| Formula | Space group | Case | Functional | Result | experiment |
|---|---|---|---|---|---|
| Bi4 Ge1 S7 | P-3m1 | gallium incorporated on the germanium sublattice (Ga<sub>Ge</sub>) | the study of a defect in HSE06 (with r²SCAN+rVV10's lattice and size correction) | donor level below the CBM (HSE06) 0.11 eV; defect acceptor ionization energy E<sub>A</sub> − E<sub>V</sub> calculated with HSE06 1.08 eV; deepest defect level from the nearest band edge (HSE06) 0.11 eV | - |
| Pb2O3 | P21/c | - | DFT (r2SCAN) | volume 15.6 Å³ per atom | volume 15.28 Å³/atom (diffraction) |